First-principles data

1. InZr3 in I4/mmm: PET-MAD-S 1.6 (machine-learned potential) mean atomic volume 22.4 A^3/atom; vs experimental value: InZr3 (Pm-3m): volume = 22.18 Å³/atom (diffraction)
2. YScSeS in Cm: r²SCAN mean atomic volume 21.0 A^3/atom
3. wurtzite beryllia in P63mc, +3.6% [1-100] uniaxial strain: Tersoff (force field) mean atomic volume 7.6 A^3/atom; vs experimental value: unstrained BeO (P63mc): volume = 6.90 Å³/atom (diffraction)
4. PtAgCu2 in I4/mmm: r²SCAN mean atomic volume 13.8 A^3/atom
5. TaNi6Al in P4/mmm: HISS mean atomic volume 11.3 A^3/atom
6. MgHg3ZnTe5 in R3m, -2.4% uniaxial strain along [11-20]: PBEsol mean atomic volume 32.7 A^3/atom
7. GeSi6C in P3m1, +1.5% biaxial strain in the (0001) plane: PBEsol mean atomic volume 18.2 A^3/atom
8. Al2Si2O7 in C2/m: HSE06 mean atomic volume 9.7 A^3/atom
9. Na2CuAg3Cl6 in C2, (100) plane strained biaxially by -2.4%: PBEsol (remark: doubtful) mean atomic volume 24.7 A^3/atom
10. CaCdSi2N4 in I-4: r²SCAN mean atomic volume 11.9 A^3/atom
11. MgLuZn in P-62m: BEEF-vdW mean atomic volume 22.0 A^3/atom
12. TiNbVBi in I4/mmm: PET-OMAD-S (machine-learned potential) mean atomic volume 17.8 A^3/atom
13. ordered Zn0.5Cd0.5HOCl in P3m1: LDA mean atomic volume 13.0 A^3/atom
14. Rb2PdTe2 in Immm: r²SCAN mean atomic volume 35.6 A^3/atom
15. Ag2HgSiTe2Se2 in Pc: LDA mean atomic volume 27.0 A^3/atom
16. SrMgZn2H4F4 in Cmmm: HSE06 mean atomic volume 12.2 A^3/atom